Calculated properties

YZn2Si2 in P4/mmm by LDA → volume 16 Å³/atom
CaF2-type platinum dialuminide, -1.2% uniaxial strain along [111] by MEAM (force field) → volume 17 Å³/atom [lab value: unstrained PtAl2 (Fm-3m): volume = 17.20 Å³/atom (diffraction)]
InAgCa2 in P4/mmm by HSEsol → volume 26 Å³/atom
SbInS3 in R3c by WC → volume 24 Å³/atom
Sc4O4IBr3 in Cm by MACE-MPA-0+D3(BJ) (machine-learned potential) → volume 20 Å³/atom
AgNaF2 in P21/m, +1% uniaxial strain along [100] by CHGNet 0.3.0 (machine-learned potential) → volume 14 Å³/atom
ZrSi2 in P6222 by WC → volume 16 Å³/atom [lab value: ZrSi2 (Cmcm): volume = 16.79 Å³/atom (diffraction)]
TiIrP in F-43m by r²SCAN → volume 16 Å³/atom
AgAu2Nb in P4/mmm by r²SCAN → volume 17 Å³/atom
ZnMg3Si2O8 in Cm by GGA-PBEsol → volume 9 Å³/atom
WTiSi2O8 in Imm2 by MACE-MPA-0 (machine-learned potential) → volume 10 Å³/atom
AuAl in P213 by HISS → volume 16 Å³/atom
ordered NbW0.5Mo4.5 in Immm by PET-OMAD-S (machine-learned potential) → volume 16 Å³/atom
CaPt3B in P-6m2 by r²SCAN → volume 15 Å³/atom
GaAgPt2 in Fmmm by HSE → volume 15 Å³/atom
ordered Zn0.5Mg0.5S in P4/mmm by r²SCAN → volume 17 Å³/atom
Na2MnSnS4 in I-4, +3% biaxial strain in the (001) plane by HSE → volume 26 Å³/atom
ReVS3Se in P3m1 by r2SCAN+D3(BJ) → volume 17 Å³/atom
K2SrTa2O7 in I4/mmm, at 9 GPa by LDA → volume 13 Å³/atom [lab value: K2SrTa2O7 (I4/mmm) at ambient pressure: volume = 14.42 Å³/atom (diffraction)]
Ba4SeTe3 in Pmmm by r2SCAN+D4 → volume 42 Å³/atom
NiAu3 in C2/m by r²SCAN → volume 16 Å³/atom
WC-type ruthenium monoboride, +1.2% biaxial strain in the (11-20) plane by rev-vdW-DF2 → volume 10 Å³/atom
FeCaOS in P21 by HSE → volume 18 Å³/atom [lab value: FeCaOS (P63mc): volume = 17.29 Å³/atom (293 K, diffraction)]
Pb3Zn3SeTe5 in P3m1, at 1.5 GPa by SOGGA → volume 32 Å³/atom
A15 Nb3Sn in Pm-3n, +0.8% uniaxial strain along [001] by r²SCAN → volume 19 Å³/atom [lab value: unstrained Nb3Sn (Pm-3n): volume = 18.33 Å³/atom (diffraction)]
Li4OBr2 in I4/mmm by LDA → volume 14 Å³/atom
In4As2PSb in I-4 by r²SCAN → volume 29 Å³/atom
CrBa2SbSO5 in I4mm by SevenNet-0 (machine-learned potential) → volume 15 Å³/atom
LiNO3 in R32 by r2SCAN0 → volume 10 Å³/atom
CuAu2 in C2/m by r²SCAN → volume 16 Å³/atom
HfTaCSb in P63mc by LDA → volume 16 Å³/atom
SnAlNb6 in Pm-3 by r²SCAN → volume 18 Å³/atom